Calculated properties

r2SCAN run on Ba2NiOsO6 (space group P-3m1) finished: calculated band gap = 0.00 eV
HSE06+D3 run on BiTeCl (space group No. 186) finished: calculated band gap = 1.71 eV [experiment: band gap = 0.77 eV (an absorption edge that doping may raise slightly, at 5 K, by infrared transmission, on thin flakes)]
HSE06 run on Gd4CCl5 (space group No. 12) finished: calculated band gap = 0.00 eV
HSE06 run on Al2Cu2TeS3 (space group No. 5) finished: calculated band gap = 2.38 eV
G0W0 with spin-orbit coupling run on PbRb2O2 (space group No. 2) finished: calculated band gap = 3.47 eV
r²SCANh run on Cd2MgTe3 (space group No. 9) finished: calculated band gap = 2.27 eV
r²SCAN+D4 run on kermesite (Sb2OS2) finished: calculated band gap = 1.55 eV
HSE06 run on TiNa2P2 (space group No. 72) finished: calculated band gap = 0.90 eV
r2SCAN run on Zn6Ag5La3 (space group No. 71) finished: calculated band gap = 0.00 eV
HSE06 run on Ba2CaWO6 (space group I4/m) finished: calculated band gap = 4.35 eV [experiment: optical gap = 3.6 eV (at room temperature, from the onset of optical absorption)]
GW (G0W0@r²SCAN) run on AgLa3SiS7 (space group No. 173), start: r²SCAN finished: calculated band gap = 3.08 eV
HSE06 run on TaHoO4 (space group No. 13) (remark: 4f levels left out) finished: calculated band gap = 5.69 eV
r2SCAN run on Ge2ON2 (space group Cmc21) finished: calculated band gap = 3.29 eV
HSE06 run on ordered In0.5Al0.5Se (space group No. 140) finished: calculated band gap = 0.20 eV
HSE06 run on Gd4C2Cl5 (space group No. 71) finished: calculated band gap = 0.00 eV
r2SCAN run on Ta8ScTm7C16 (space group No. 2) (remark: 4f levels left out) finished: calculated band gap = 0.00 eV